Relaxed structures from a DFT study of H on Te's site in Bi2Te3 (R-3m)

They can include metastable forms and reference structures, such as a clean host or a free molecule. Learned potentials proposed many of the starting structures, and made any amorphous part.

A periodic cell (Bi20HTe29, charge -2, atomic moments summing to 0.7 μB), relaxed in r2SCAN+rVV10 with forces of up to 0.21 eV/Å left:
50
Lattice="-10.9873 3.8061 0 -2.1975 6.3435 -10.4599 -2.1975 -8.8809 -10.4599" pbc="T T T"
Bi -13.158 -0.014 -18.912
Bi -8.755 0.014 -18.885
Te -13.204 2.533 -17.164
Te -11.032 -1.307 -17.096
Te -6.588 -1.312 -17.128
Te -8.823 2.503 -17.112
H -3.426 -2.979 -15.089
Te -13.225 -2.457 -14.291
Te -8.719 -2.462 -14.266
Te -6.537 1.23 -14.185
Te -11.03 1.358 -14.227
Te -13.201 5.054 -14.196
Te -8.767 5.106 -14.21
Bi -3.077 -3.291 -13.336
Bi -6.372 -3.725 -12.576
Bi -10.992 -3.699 -12.547
Bi -4.36 -0.215 -12.508
Bi -8.855 0.018 -12.509
Bi -11.011 3.774 -12.471
Bi -6.578 3.775 -12.475
Bi -13.186 7.611 -12.493
Te -13.182 -5.059 -10.473
Te -8.803 -5.076 -10.483
Te -4.439 -5.099 -10.412
Te -2.187 -1.284 -10.371
Te -11.033 -1.24 -10.438
Te -6.601 -1.229 -10.424
Te -8.793 2.525 -10.412
Te -4.383 2.508 -10.417
Te -10.985 6.344 -10.426
Te -6.616 6.336 -10.447
Bi -8.873 -2.506 -8.475
Bi -2.208 -6.347 -8.422
Bi -6.598 1.25 -8.373
Bi -2.196 1.197 -8.416
Bi -11.004 1.25 -8.36
Bi -4.372 5.017 -8.437
Bi -8.786 5.081 -8.358
Bi -4.44 -2.544 -8.346
Te -2.222 3.806 -6.664
Te -2.235 -3.861 -6.624
Te -8.819 -0.057 -6.633
Te -4.418 -0.032 -6.613
Te -11.016 3.756 -6.609
Te -6.596 3.787 -6.629
Te -2.187 -1.255 -3.762
Te -8.786 2.598 -3.773
Te -4.344 2.642 -3.79
Bi -2.165 1.329 -2.06
Bi -6.567 1.305 -2.04

A periodic cell (Bi20HTe29, charge +1), relaxed in r2SCAN+rVV10 with forces of up to 0.16 eV/Å left:
50
Lattice="-10.9873 3.8061 0 -2.1975 6.3435 -10.4599 -2.1975 -8.8809 -10.4599" pbc="T T T"
Bi -8.756 -0.096 -18.854
Bi -13.247 -0.081 -18.834
Te -13.189 2.49 -17.172
Te -11.01 -1.331 -17.123
Te -6.575 -1.306 -17.129
Te -8.779 2.465 -17.094
Te -13.184 -2.477 -14.283
Te -8.763 -2.517 -14.276
Te -10.965 1.281 -14.262
Te -6.505 1.255 -14.282
Te -13.166 5.037 -14.282
Te -8.753 5.061 -14.294
H -4.276 -1.78 -13.38
Bi -11.026 -3.854 -12.619
Bi -8.728 0.003 -12.557
Bi -13.18 7.58 -12.556
Bi -4.345 -0.103 -12.51
Bi -10.959 3.794 -12.536
Bi -6.56 3.766 -12.541
Bi -6.748 -3.904 -12.395
Bi -13.049 -0.059 -12.399
Te -8.789 -5.079 -10.576
Te -11.025 -1.254 -10.578
Te -4.407 -5.088 -10.461
Te -6.571 -1.244 -10.466
Te -8.768 2.527 -10.475
Te -10.972 6.343 -10.492
Te -6.597 6.337 -10.489
Te -13.169 2.551 -10.435
Te -4.362 2.572 -10.415
Bi -4.401 5.019 -8.456
Bi -2.212 -6.375 -8.439
Bi -4.371 -2.567 -8.404
Bi -10.975 1.27 -8.394
Bi -6.577 1.258 -8.422
Bi -2.215 1.251 -8.392
Bi -8.784 5.033 -8.421
Bi -8.7 -2.569 -8.287
Te -2.196 -3.85 -6.672
Te -8.796 -0.044 -6.651
Te -4.408 -0.04 -6.661
Te -11 3.757 -6.658
Te -6.606 3.771 -6.664
Te -2.237 3.819 -6.607
Te -8.777 2.53 -3.871
Te -2.17 -1.238 -3.827
Te -4.381 2.584 -3.801
Bi -6.607 1.213 -2.107
Bi -2.195 1.259 -2.07
Te -10.97 3.789 -0.038

A periodic cell (Bi20HTe29, charge -1), relaxed in r2SCAN+rVV10 with forces of up to 0.12 eV/Å left:
50
Lattice="-10.9873 3.8061 0 -2.1975 6.3435 -10.4599 -2.1975 -8.8809 -10.4599" pbc="T T T"
Bi -13.159 0.004 -18.987
Bi -8.762 -0.004 -18.903
Te -11.011 -1.295 -17.171
Te -6.6 -1.341 -17.178
Te -13.259 2.469 -17.164
Te -8.786 2.467 -17.101
Te -13.159 -2.506 -14.36
Te -8.774 -2.441 -14.272
Te -10.941 1.347 -14.341
Te -6.605 1.268 -14.228
Te -13.31 5.002 -14.223
H -3.356 -2.964 -13.832
Bi -13.141 0.035 -12.691
Bi -10.986 -3.796 -12.557
Bi -6.444 -3.419 -12.606
Bi -4.644 -0.323 -12.554
Bi -13.255 7.557 -12.554
Bi -8.851 0.057 -12.517
Bi -6.624 3.829 -12.518
Bi -11.04 3.851 -12.533
Te -8.779 -5.071 -10.514
Te -4.394 -5.019 -10.517
Te -2.246 -1.292 -10.492
Te -8.824 2.547 -10.455
Te -4.442 2.47 -10.466
Te -11.002 6.334 -10.506
Te -6.595 6.37 -10.511
Te -10.923 -1.333 -10.384
Te -6.664 -1.216 -10.404
Bi -2.249 -6.352 -8.485
Bi -4.367 5.006 -8.517
Bi -4.425 -2.551 -8.382
Bi -11.046 1.226 -8.437
Bi -2.24 1.25 -8.433
Bi -8.813 5.078 -8.429
Bi -8.866 -2.538 -8.32
Bi -6.645 1.306 -8.333
Te -2.255 -3.868 -6.668
Te -11.028 3.756 -6.696
Te -6.615 3.815 -6.664
Te -2.217 3.804 -6.696
Te -8.875 -0.038 -6.609
Te -4.435 -0.03 -6.64
Te -6.596 -1.216 -3.799
Te -2.221 -1.225 -3.815
Te -8.809 2.58 -3.81
Te -4.343 2.755 -3.808
Bi -6.548 1.386 -2.082
Bi -2.223 1.363 -2.12
Te -0.022 -0.008 -0.05

A periodic cell (Bi38HTe56, charge +1), relaxed in r2SCAN+rVV10:
95
Lattice="-4.3949 10.1496 -10.4599 -15.3822 3.8061 0 -4.3949 12.687 10.4599" pbc="T T T"
Bi -17.636 12.684 -8.436
Bi -13.178 12.697 -8.448
Bi -8.813 12.674 -8.427
Te -4.406 7.626 -6.719
Te -15.386 11.443 -6.717
Te -10.995 11.41 -6.729
Te -6.587 11.405 -6.729
Te -17.621 15.2 -6.672
Te -13.191 15.216 -6.735
Te -8.779 15.211 -6.717
Te -10.998 6.365 -3.734
Te -6.616 6.363 -3.692
Te -17.632 10.193 -3.74
Te -13.223 10.183 -3.741
Te -8.781 10.154 -3.686
Te -15.425 13.989 -3.723
Te -11.001 13.963 -3.706
Te -6.578 13.982 -3.685
Te -17.596 17.796 -3.693
Te -13.182 17.773 -3.721
Te -8.814 17.791 -3.731
H -19.147 13.594 -2.964
Bi -8.82 5.03 -2.052
Bi -11.047 8.919 -2.056
Bi -17.678 12.765 -2.053
Bi -6.622 16.547 -2.052
Bi -17.531 20.362 -2.053
Bi -13.186 5.098 -2.032
Bi -4.39 5.094 -2.025
Bi -15.414 8.934 -2.02
Bi -13.211 12.712 -2.009
Bi -8.787 12.703 -2.009
Bi -15.371 16.523 -2.025
Bi -10.985 16.498 -2.014
Bi -13.16 20.304 -2.014
Bi -8.783 20.327 -2.023
Bi -6.742 8.782 -1.856
Bi -19.755 16.688 -1.866
Te -15.377 3.816 0.002
Te -10.993 3.812 0.001
Te -6.597 3.813 0.01
Te -2.202 3.811 0.011
Te -13.189 7.621 -0.01
Te -8.784 7.63 -0.027
Te -4.387 7.612 0.017
Te -10.992 11.429 0.003
Te -6.594 11.433 0.027
Te -17.579 15.226 0.015
Te -13.194 15.23 0.007
Te -8.789 15.243 0.019
Te -19.783 18.998 -0.047
Te -15.391 19.041 0.005
Te -10.986 19.033 0.008
Te -21.974 22.836 0.011
Te -17.592 22.831 0.003
Te -13.19 22.843 0.004
Te -15.349 11.404 0.059
Bi -15.426 6.344 2.031
Bi -17.572 10.146 2.042
Bi -4.406 10.145 2.046
Bi -13.219 10.155 2.011
Bi -15.395 13.931 2.044
Bi -11.022 13.96 2.024
Bi -8.814 17.749 2.037
Bi -13.204 17.767 2.029
Bi -15.397 21.563 2.024
Bi -11.011 21.559 2.029
Bi -11.068 6.321 2.091
Bi -6.577 6.331 2.074
Bi -8.815 10.174 2.077
Bi -6.626 13.938 2.058
Bi -17.573 17.739 2.061
Bi -19.794 21.64 2.103
Te -15.374 8.867 3.737
Te -10.985 8.866 3.74
Te -6.593 8.878 3.745
Te -17.578 12.678 3.745
Te -13.18 12.675 3.737
Te -19.777 16.488 3.743
Te -15.377 16.486 3.741
Te -10.999 16.495 3.733
Te -6.594 16.494 3.739
Te -17.583 20.292 3.734
Te -13.188 20.299 3.731
Te -8.804 12.696 3.756
Te -15.388 11.444 6.729
Te -10.961 11.445 6.724
Te -6.595 11.434 6.739
Te -17.587 15.243 6.732
Te -13.192 15.211 6.728
Te -8.796 15.244 6.743
Te -19.789 19.068 6.742
Bi -15.391 13.967 8.438
Bi -6.584 13.979 8.431
Bi -10.967 13.974 8.451

A periodic cell (Bi38HTe56, charge -1), relaxed in r2SCAN+rVV10 with forces of up to 0.20 eV/Å left:
95
Lattice="-4.3949 10.1496 -10.4599 -15.3822 3.8061 0 -4.3949 12.687 10.4599" pbc="T T T"
Te -19.753 13.952 -10.451
Bi -17.558 12.696 -8.376
Bi -13.208 12.667 -8.384
Bi -8.793 12.654 -8.425
Te -4.392 7.621 -6.715
Te -15.372 11.395 -6.715
Te -10.974 11.392 -6.717
Te -6.57 11.388 -6.738
Te -17.565 15.221 -6.685
Te -13.218 15.229 -6.702
Te -8.783 15.191 -6.717
H -19.748 15.343 -4.071
Te -6.664 14.034 -3.783
Te -17.517 17.857 -3.786
Te -6.54 6.348 -3.685
Te -10.951 6.357 -3.717
Te -13.165 10.15 -3.721
Te -8.64 10.13 -3.677
Te -17.616 10.168 -3.701
Te -15.522 13.924 -3.681
Te -10.997 13.937 -3.701
Te -13.194 17.752 -3.708
Te -8.782 17.767 -3.708
Bi -19.765 16.39 -2.527
Bi -17.981 12.689 -2.085
Bi -4.364 4.992 -2.022
Bi -13.143 5.101 -2.006
Bi -8.744 5.089 -2.007
Bi -15.363 8.918 -2.018
Bi -10.887 8.911 -2.048
Bi -6.211 8.867 -2.044
Bi -13.251 12.692 -2.042
Bi -8.76 12.654 -2.016
Bi -15.399 16.437 -2.022
Bi -10.981 16.481 -2.03
Bi -6.57 16.516 -1.977
Bi -17.581 20.323 -1.976
Bi -13.171 20.286 -2.017
Bi -8.764 20.299 -2.017
Te -10.982 3.798 0.009
Te -6.584 3.796 0.022
Te -2.176 3.793 0.016
Te -13.176 7.623 -0.012
Te -8.743 7.614 0.005
Te -15.434 11.424 -0.016
Te -10.998 11.438 -0.022
Te -6.563 11.418 0.005
Te -17.609 15.199 -0.013
Te -13.2 15.224 -0.016
Te -8.79 15.236 0.011
Te -19.777 19.028 0.006
Te -15.382 19.028 0.006
Te -10.98 19.021 0
Te -21.973 22.849 0.011
Te -13.177 22.832 0.004
Te -17.57 22.857 0.022
Te -4.375 7.539 0.051
Bi -15.352 6.296 2.044
Bi -10.955 6.428 1.965
Bi -4.418 10.135 2.034
Bi -13.234 10.186 1.978
Bi -8.764 10.173 1.955
Bi -11.016 13.932 2.041
Bi -6.608 13.927 1.99
Bi -15.454 13.95 1.956
Bi -17.609 17.718 1.979
Bi -13.216 17.74 2.025
Bi -8.802 17.745 2.035
Bi -19.796 21.483 1.983
Bi -15.395 21.536 2.029
Bi -10.981 21.543 2.026
Bi -6.647 6.297 2.102
Bi -17.542 10.101 2.079
Te -15.346 8.855 3.741
Te -10.983 8.916 3.675
Te -6.609 8.878 3.729
Te -17.572 12.669 3.73
Te -13.2 12.685 3.709
Te -8.789 12.678 3.712
Te -19.779 16.474 3.715
Te -15.399 16.468 3.703
Te -10.996 16.481 3.727
Te -6.595 16.468 3.72
Te -17.582 20.257 3.706
Te -13.177 20.275 3.726
Te -6.584 11.42 6.748
Te -17.569 15.244 6.748
Te -8.774 15.186 6.733
Te -15.379 11.437 6.763
Te -10.991 11.417 6.761
Te -13.168 15.242 6.753
Te -19.76 19.046 6.753
Bi -10.969 13.945 8.457
Bi -6.542 13.95 8.458
Bi -15.363 13.988 8.452

A periodic cell (Bi38HTe56, charge -3), relaxed in r2SCAN+rVV10:
95
Lattice="-4.3949 10.1496 -10.4599 -15.3822 3.8061 0 -4.3949 12.687 10.4599" pbc="T T T"
Bi -17.551 12.564 -8.499
Bi -13.239 12.579 -8.487
Bi -8.813 12.631 -8.475
Te -4.391 7.468 -6.823
Te -15.383 11.283 -6.817
Te -11.007 11.33 -6.8
Te -6.602 11.334 -6.772
Te -17.59 15.1 -6.785
Te -13.182 15.142 -6.788
Te -8.804 15.154 -6.781
H -4.368 9.317 -4.969
Te -6.57 6.317 -3.773
Te -17.59 10.137 -3.776
Te -8.79 10.084 -3.776
Te -15.393 13.91 -3.801
Te -11.025 13.897 -3.77
Te -6.557 13.858 -3.788
Te -17.613 17.687 -3.815
Te -13.167 17.718 -3.768
Te -8.797 17.708 -3.777
Te -10.982 6.305 -3.749
Te -13.182 10.106 -3.743
Bi -4.395 10.613 -3.668
Bi -6.474 8.942 -2.152
Bi -17.649 12.75 -2.163
Bi -8.686 12.681 -2.164
Bi -6.573 16.317 -2.169
Bi -15.477 16.484 -2.176
Bi -17.585 20.13 -2.179
Bi -4.374 5.046 -2.07
Bi -8.739 5.053 -2.072
Bi -15.381 8.876 -2.052
Bi -13.19 12.657 -2.054
Bi -10.985 16.44 -2.084
Bi -8.761 20.239 -2.084
Bi -13.178 20.255 -2.085
Bi -13.156 5.046 -2.041
Bi -10.945 8.85 -2.032
Te -10.992 3.734 -0.055
Te -6.586 3.746 -0.052
Te -6.57 11.36 -0.085
Te -8.783 15.133 -0.089
Te -17.584 15.166 -0.059
Te -19.766 18.89 -0.096
Te -15.376 18.968 -0.075
Te -10.982 18.966 -0.062
Te -21.972 22.76 -0.082
Te -17.566 22.779 -0.067
Te -2.201 3.741 -0.036
Te -13.205 7.543 -0.03
Te -8.84 7.508 -0.015
Te -4.396 7.545 -0.044
Te -15.353 11.325 0.01
Te -11.015 11.354 -0.043
Te -13.181 15.166 -0.047
Te -13.17 22.777 -0.045
Te -8.793 22.769 -0.047
Bi -19.79 21.361 1.804
Bi -8.735 10.122 1.881
Bi -4.418 10.089 1.915
Bi -15.482 13.92 1.872
Bi -6.612 13.867 1.915
Bi -17.611 17.668 1.906
Bi -8.799 17.655 1.919
Bi -15.415 21.483 1.945
Bi -15.359 6.272 2.01
Bi -10.961 6.347 2.009
Bi -6.598 6.271 1.965
Bi -17.585 10.09 1.978
Bi -13.178 10.114 2.007
Bi -11.042 13.866 1.966
Bi -13.217 17.676 1.955
Bi -10.987 21.492 1.979
Te -6.581 8.824 3.637
Te -8.763 12.618 3.637
Te -19.774 16.429 3.634
Te -15.396 16.42 3.642
Te -10.985 16.419 3.645
Te -6.581 16.395 3.615
Te -17.597 20.205 3.624
Te -15.394 8.8 3.697
Te -10.943 8.828 3.717
Te -17.592 12.63 3.651
Te -13.184 12.635 3.682
Te -13.199 20.217 3.653
Te -15.38 11.346 6.651
Te -10.963 11.382 6.682
Te -6.574 11.38 6.696
Te -17.564 15.185 6.697
Te -13.175 15.178 6.694
Te -8.774 15.179 6.699
Te -19.765 19.003 6.712
Bi -15.36 13.892 8.391
Bi -10.967 13.895 8.374
Bi -6.558 13.913 8.406

A periodic cell (Bi38HTe56, charge -2, atomic moments summing to 0.7 μB), relaxed in r2SCAN+rVV10:
95
Lattice="-4.3949 10.1496 -10.4599 -15.3822 3.8061 0 -4.3949 12.687 10.4599" pbc="T T T"
Bi -17.55 12.643 -8.482
Bi -13.235 12.631 -8.478
Bi -8.817 12.653 -8.485
Te -4.387 7.608 -6.784
Te -15.384 11.367 -6.801
Te -11.006 11.379 -6.787
Te -6.622 11.372 -6.801
Te -17.566 15.152 -6.782
Te -13.206 15.182 -6.783
Te -8.797 15.163 -6.758
H -19.725 15.056 -4.721
Te -6.603 13.818 -3.756
Te -17.569 17.682 -3.803
Te -10.977 6.362 -3.741
Te -6.545 6.423 -3.744
Te -8.759 10.138 -3.711
Te -17.611 10.234 -3.739
Te -13.176 10.151 -3.721
Te -15.424 13.925 -3.717
Te -11.019 13.919 -3.717
Te -13.179 17.727 -3.734
Te -8.77 17.69 -3.732
Bi -19.814 15.46 -2.927
Bi -8.719 5.122 -2.07
Bi -4.38 5.102 -2.055
Bi -6.402 9.056 -2.099
Bi -17.737 12.829 -2.105
Bi -6.531 16.365 -2.051
Bi -15.424 16.481 -2.082
Bi -17.601 20.176 -2.088
Bi -13.177 20.28 -2.057
Bi -8.765 20.258 -2.074
Bi -13.165 5.086 -2.042
Bi -15.399 8.925 -2.047
Bi -10.95 8.882 -2.022
Bi -13.201 12.673 -2.002
Bi -8.757 12.676 -2.042
Bi -10.979 16.467 -2.04
Te -10.983 3.768 -0.075
Te -6.596 3.791 -0.053
Te -21.973 22.768 -0.078
Te -17.573 22.797 -0.06
Te -2.2 3.784 -0.026
Te -13.222 7.596 -0.034
Te -8.775 7.6 -0.018
Te -4.392 7.596 -0.001
Te -15.419 11.403 -0.007
Te -11.02 11.394 0.009
Te -6.616 11.405 0.039
Te -17.564 15.199 0.041
Te -13.185 15.195 0.003
Te -8.786 15.202 -0.008
Te -19.764 18.938 -0.031
Te -15.379 18.996 -0.029
Te -10.98 19 -0.031
Te -13.188 22.816 -0.046
Bi -10.952 6.39 1.947
Bi -19.79 21.426 1.86
Bi -15.373 6.287 2.006
Bi -6.609 6.298 2.008
Bi -17.6 10.116 2.005
Bi -13.223 10.136 2.025
Bi -8.763 10.141 1.964
Bi -4.419 10.117 2.008
Bi -15.464 13.939 1.957
Bi -11.036 13.903 2.028
Bi -6.619 13.935 2.01
Bi -17.601 17.716 1.997
Bi -13.207 17.72 1.996
Bi -8.807 17.727 2
Bi -15.406 21.523 1.975
Bi -10.993 21.536 1.972
Te -15.409 8.81 3.709
Te -11.004 8.824 3.719
Te -6.597 8.834 3.703
Te -17.591 12.641 3.715
Te -13.176 12.643 3.729
Te -8.777 12.657 3.707
Te -19.776 16.468 3.71
Te -15.379 16.46 3.702
Te -10.987 16.473 3.704
Te -6.576 16.487 3.683
Te -17.596 20.278 3.67
Te -13.187 20.277 3.678
Te -15.382 11.359 6.699
Te -10.996 11.387 6.725
Te -6.587 11.405 6.709
Te -17.573 15.219 6.709
Te -13.174 15.239 6.705
Te -8.779 15.238 6.709
Te -19.779 19.054 6.717
Bi -15.357 13.939 8.401
Bi -10.971 13.944 8.385
Bi -6.566 13.956 8.41
Te -4.395 12.65 10.403

A periodic cell (Bi38HTe56, atomic moments summing to 0.7 μB), relaxed in r2SCAN+rVV10:
95
Lattice="-4.3949 10.1496 -10.4599 -15.3822 3.8061 0 -4.3949 12.687 10.4599" pbc="T T T"
Te -4.396 10.149 -10.457
Bi -13.174 12.694 -8.453
Bi -17.603 12.717 -8.428
Bi -8.789 12.673 -8.425
Te -13.164 15.204 -6.757
Te -4.391 7.623 -6.723
Te -15.374 11.419 -6.731
Te -10.992 11.407 -6.742
Te -6.58 11.397 -6.727
Te -17.591 15.209 -6.701
Te -8.783 15.209 -6.739
Te -17.605 10.177 -3.755
Te -10.984 6.359 -3.721
Te -6.6 6.393 -3.713
Te -13.194 10.163 -3.718
Te -8.808 10.168 -3.712
Te -15.378 13.984 -3.74
Te -10.998 13.957 -3.706
Te -6.586 13.966 -3.687
Te -17.611 17.767 -3.684
Te -13.182 17.76 -3.714
Te -8.808 17.78 -3.725
H -18.959 13.59 -3.081
Bi -6.559 8.957 -2.109
Bi -17.596 12.748 -2.09
Bi -13.171 5.091 -2.023
Bi -8.772 5.089 -2.027
Bi -4.381 5.116 -2.025
Bi -15.393 8.92 -2.017
Bi -10.995 8.895 -2.021
Bi -13.193 12.692 -2.003
Bi -8.792 12.699 -2.003
Bi -15.378 16.511 -2.019
Bi -10.983 16.493 -2.008
Bi -6.613 16.541 -2.04
Bi -17.539 20.337 -2.049
Bi -13.16 20.3 -2.013
Bi -8.773 20.32 -2.016
Bi -19.797 16.624 -1.887
Te -19.784 18.962 -0.055
Te -10.99 3.793 -0.006
Te -6.582 3.8 -0.003
Te -2.203 3.805 0
Te -13.198 7.609 -0.005
Te -8.766 7.639 -0.014
Te -4.393 7.628 -0.011
Te -10.987 11.414 0.014
Te -6.607 11.421 0.032
Te -17.578 15.209 0.009
Te -13.188 15.222 0.011
Te -8.787 15.231 0.019
Te -15.389 19.028 0.004
Te -10.984 19.025 0.009
Te -21.971 22.828 0.007
Te -17.588 22.816 -0.004
Te -13.187 22.831 0.002
Te -15.312 11.381 0.076
Bi -15.381 6.334 2.045
Bi -6.575 6.344 2.013
Bi -10.938 6.371 1.981
Bi -17.593 10.146 2.005
Bi -13.214 10.136 2.028
Bi -4.414 10.126 2.028
Bi -15.395 13.92 2.039
Bi -11.014 13.943 2.031
Bi -17.575 17.721 2.049
Bi -13.197 17.755 2.028
Bi -8.805 17.754 2.044
Bi -15.391 21.558 2.022
Bi -10.994 21.56 2.033
Bi -8.824 10.136 2.068
Bi -6.629 13.914 2.05
Bi -19.799 21.609 2.082
Te -15.394 8.865 3.732
Te -6.588 8.856 3.734
Te -17.584 12.666 3.73
Te -13.179 12.668 3.742
Te -19.778 16.468 3.736
Te -15.377 16.475 3.736
Te -10.996 16.483 3.732
Te -6.594 16.473 3.734
Te -17.585 20.279 3.721
Te -13.19 20.287 3.727
Te -10.973 8.837 3.752
Te -8.803 12.677 3.755
Te -15.385 11.43 6.732
Te -10.966 11.427 6.725
Te -6.589 11.425 6.745
Te -17.579 15.233 6.736
Te -13.175 15.238 6.742
Te -8.796 15.249 6.745
Te -19.782 19.053 6.748
Bi -15.367 13.97 8.434
Bi -10.966 13.97 8.444
Bi -6.584 13.978 8.436

A periodic cell (Bi38HTe56, charge +1), relaxed in r2SCAN+rVV10 with forces of up to 0.16 eV/Å left:
95
Lattice="-4.3949 10.1496 -10.4599 -15.3822 3.8061 0 -4.3949 12.687 10.4599" pbc="T T T"
Bi -17.624 12.687 -8.445
Bi -13.172 12.707 -8.437
Bi -8.8 12.683 -8.403
Te -4.4 7.65 -6.691
Te -10.997 11.418 -6.696
Te -6.571 11.413 -6.683
Te -15.395 11.454 -6.683
Te -17.637 15.202 -6.669
Te -13.19 15.219 -6.691
Te -8.791 15.22 -6.675
Te -10.997 6.35 -3.766
Te -17.621 10.182 -3.761
Te -13.228 10.171 -3.763
Te -15.421 13.982 -3.759
Te -13.181 17.763 -3.753
Te -8.815 17.78 -3.769
Te -6.612 6.358 -3.73
Te -8.792 10.144 -3.722
Te -11.002 13.952 -3.738
Te -6.583 13.963 -3.727
Te -17.589 17.78 -3.734
H -19.12 13.595 -3.001
Bi -8.826 5.028 -2.068
Bi -11.057 8.906 -2.063
Bi -17.67 12.75 -2.058
Bi -6.632 16.534 -2.075
Bi -17.545 20.353 -2.068
Bi -13.199 5.089 -2.043
Bi -4.406 5.093 -2.04
Bi -15.422 8.917 -2.023
Bi -13.223 12.707 -2.022
Bi -8.802 12.693 -2.023
Bi -15.384 16.516 -2.038
Bi -10.996 16.492 -2.027
Bi -13.175 20.299 -2.027
Bi -8.797 20.317 -2.037
Bi -6.747 8.791 -1.878
Bi -19.765 16.665 -1.89
Te -8.77 7.639 -0.053
Te -19.782 18.989 -0.064
Te -15.383 3.817 0
Te -10.984 3.822 0
Te -6.593 3.809 0.019
Te -2.209 3.814 0.014
Te -13.176 7.619 0
Te -4.397 7.615 0.018
Te -10.992 11.425 0.007
Te -6.601 11.428 0.031
Te -17.577 15.224 0.011
Te -13.191 15.229 0.008
Te -8.788 15.246 0.019
Te -15.39 19.04 0.004
Te -10.988 19.035 0.008
Te -21.973 22.829 0.005
Te -17.594 22.828 0.003
Te -13.191 22.845 0.005
Te -15.341 11.396 0.074
Bi -15.425 6.361 2.033
Bi -13.207 10.162 2.024
Bi -11.008 13.967 2.034
Bi -13.189 17.777 2.041
Bi -15.385 21.572 2.033
Bi -10.997 21.572 2.045
Bi -11.078 6.318 2.146
Bi -6.57 6.342 2.083
Bi -17.572 10.155 2.062
Bi -8.806 10.169 2.081
Bi -4.392 10.155 2.06
Bi -15.381 13.946 2.06
Bi -6.617 13.946 2.07
Bi -17.561 17.75 2.071
Bi -8.805 17.762 2.055
Bi -19.786 21.65 2.123
Te -15.381 8.88 3.771
Te -10.982 8.869 3.79
Te -6.592 8.887 3.775
Te -17.578 12.691 3.779
Te -13.18 12.688 3.769
Te -8.802 12.698 3.779
Te -19.778 16.502 3.775
Te -15.378 16.502 3.774
Te -10.996 16.502 3.769
Te -6.601 16.503 3.774
Te -17.582 20.303 3.764
Te -13.188 20.311 3.764
Te -15.385 11.435 6.695
Te -10.961 11.439 6.694
Te -6.595 11.426 6.708
Te -17.587 15.233 6.703
Te -13.189 15.204 6.693
Te -8.798 15.237 6.708
Te -19.79 19.056 6.713
Bi -15.399 13.964 8.427
Bi -10.981 13.966 8.439
Bi -6.602 13.974 8.417

A periodic cell (Bi38HTe56, charge -1), relaxed in r2SCAN+rVV10 with forces of up to 0.11 eV/Å left:
95
Lattice="-4.3949 10.1496 -10.4599 -15.3822 3.8061 0 -4.3949 12.687 10.4599" pbc="T T T"
Te -19.758 13.955 -10.453
Bi -17.543 12.705 -8.367
Bi -13.191 12.667 -8.372
Bi -8.777 12.663 -8.394
Te -4.384 7.63 -6.679
Te -15.377 11.408 -6.677
Te -10.973 11.399 -6.676
Te -6.555 11.4 -6.687
Te -17.581 15.233 -6.678
Te -13.208 15.225 -6.661
Te -8.793 15.208 -6.675
H -19.761 15.332 -4.079
Te -10.956 6.344 -3.754
Te -13.167 10.138 -3.756
Te -6.654 14.03 -3.833
Te -13.198 17.74 -3.752
Te -17.51 17.839 -3.838
Te -8.778 17.755 -3.751
Te -6.537 6.345 -3.729
Te -17.618 10.15 -3.737
Te -8.639 10.122 -3.725
Te -15.533 13.924 -3.731
Te -11.004 13.929 -3.745
Bi -19.771 16.388 -2.546
Bi -10.894 8.895 -2.058
Bi -6.192 8.867 -2.086
Bi -17.978 12.663 -2.082
Bi -13.275 12.686 -2.069
Bi -4.383 4.988 -2.036
Bi -13.161 5.092 -2.026
Bi -8.759 5.088 -2.018
Bi -15.377 8.905 -2.033
Bi -8.768 12.645 -2.048
Bi -15.416 16.431 -2.042
Bi -10.992 16.475 -2.049
Bi -6.58 16.508 -1.994
Bi -17.593 20.307 -2.008
Bi -13.185 20.277 -2.037
Bi -8.781 20.289 -2.036
Te -10.973 3.809 0.01
Te -6.586 3.792 0.027
Te -2.185 3.798 0.011
Te -4.398 7.542 0.049
Te -13.158 7.625 -0.009
Te -8.763 7.611 0.015
Te -15.422 11.417 -0.003
Te -10.993 11.441 -0.023
Te -6.566 11.403 -0.009
Te -17.609 15.198 -0.005
Te -13.2 15.223 -0.015
Te -8.79 15.232 0.012
Te -19.776 19.032 0.013
Te -15.382 19.024 0.009
Te -10.979 19.023 0.005
Te -21.97 22.848 0.008
Te -17.572 22.848 0.018
Te -13.177 22.83 0.008
Bi -10.946 6.424 2.008
Bi -13.212 10.204 1.992
Bi -8.76 10.169 1.971
Bi -6.593 13.927 2.003
Bi -15.439 13.962 1.975
Bi -17.596 17.726 2.01
Bi -13.195 17.751 2.047
Bi -19.78 21.494 2.004
Bi -15.382 21.542 2.049
Bi -15.343 6.319 2.051
Bi -6.644 6.312 2.112
Bi -17.544 10.116 2.094
Bi -4.409 10.145 2.053
Bi -11.002 13.947 2.063
Bi -8.785 17.751 2.056
Bi -10.966 21.555 2.052
Te -10.981 8.921 3.724
Te -8.788 12.682 3.745
Te -15.393 16.48 3.747
Te -15.352 8.88 3.769
Te -6.611 8.887 3.769
Te -17.574 12.685 3.767
Te -13.198 12.699 3.753
Te -19.785 16.482 3.76
Te -10.989 16.493 3.774
Te -6.587 16.47 3.755
Te -17.582 20.271 3.752
Te -13.176 20.288 3.769
Te -15.379 11.428 6.72
Te -10.989 11.408 6.715
Te -6.586 11.408 6.706
Te -17.571 15.229 6.709
Te -13.168 15.234 6.714
Te -8.778 15.183 6.696
Te -19.765 19.035 6.714
Bi -10.981 13.938 8.438
Bi -6.564 13.94 8.439
Bi -15.374 13.98 8.435
